{"formula": "FeB-type HfSi", "sg": "Pnma", "xc": "r2SCAN+D3", "energy of formation [eV per atom]": -0.91, "measured": "formation enthalpy = -142 kJ/mol (298 K)"}
{"formula": "hexagonal NbB2", "xc": "DFT (r2SCAN)", "cohesive energy [eV per atom]": 7.00, "measured": "cohesive energy = 7.05 eV per atom (hexagonal, atomization energy from thermochemical data at 298 K)"}
{"formula": "LiNO3", "sg": "R-3c", "xc": "revPBE+D3", "volume [Å³ per atom]": 9.8}
{"formula": "K2Hg(CN)4", "sg": "Fd-3m", "xc": "optB86b-vdW", "elastic constant C33 [GPa]": 21.9, "elastic constant C44 [GPa]": 1.6, "elastic constant C66 [GPa]": 1.6}
{"formula": "LiNiPO4", "sg": "Pnma", "xc": "DFT-PBEsol", "highest phonon at Γ with LO-TO splitting [cm⁻¹]": 1121}
{"formula": "BaAl4Se7", "sg": "Pc", "xc": "revPBE+D3", "lattice constant a [Å]": 7.591, "lattice constant b [Å]": 6.451, "lattice constant c [Å]": 14.526, "cell angle β [degrees]": 121.28}
{"formula": "Ba(IO3)2·H2O", "sg": "C2/c", "xc": "optB86b-vdW", "volume [Å³ per atom]": 14.7, "measured": "volume = 14.91 Å³/atom (diffraction)"}
{"formula": "Rh2O3", "sg": "R-3c", "xc": "r2SCAN+D4", "calculated least direct gap [eV]": 1.22, "measured": "Rh2O3 (III, Pbca): band gap = 1.2 eV"}